NbWSe$_2$Te$_2$ [P3m1, #156], -3% biaxial strain parallel to (0001), zero out-of-plane strain by DFT (LDA) → DOS near E$_F$ (about ±0.2 eV) 0.783 states/eV per atom, E(ε) − E(0) 26.16 meV per atom, mean biaxial stress (tension positive) -6.085 GPa
bcc Fe, +1% (001) biaxial strain by DFT (LDA) → DOS near E$_F$ (about ±0.2 eV) 1.041 states/eV per atom, Fermi-surface average of v$_F$ 4.157 10⁵ m/s, spin polarisation near the Fermi level 31.32 %, largest atomic spin magnetic moment 1.935 μB, E(ε) − E(0) 2.070 meV per atom, mean biaxial stress (tension positive) 3.416 GPa [lab value: unstrained Fe (Im-3m): ordered moment = 2.2 μB (for Fe, neutron scattering)]
MoC [F-43m] by DFT (r2SCAN) → DOS near E$_F$ (about ±0.2 eV) 0.574 states/eV per atom, Fermi-surface average of v$_F$ 4.122 10⁵ m/s
PdNi$_3$Ge$_2$Si$_2$ [Pm, #6], under uniaxial strain of -1% in the [100] direction by DFT (PBE) → DOS near E$_F$ (about ±0.2 eV) 0.301 states/eV per atom, E(ε) − E(0) 0.762 meV per atom, applied uniaxial stress (σ > 0 for tension) -1.685 GPa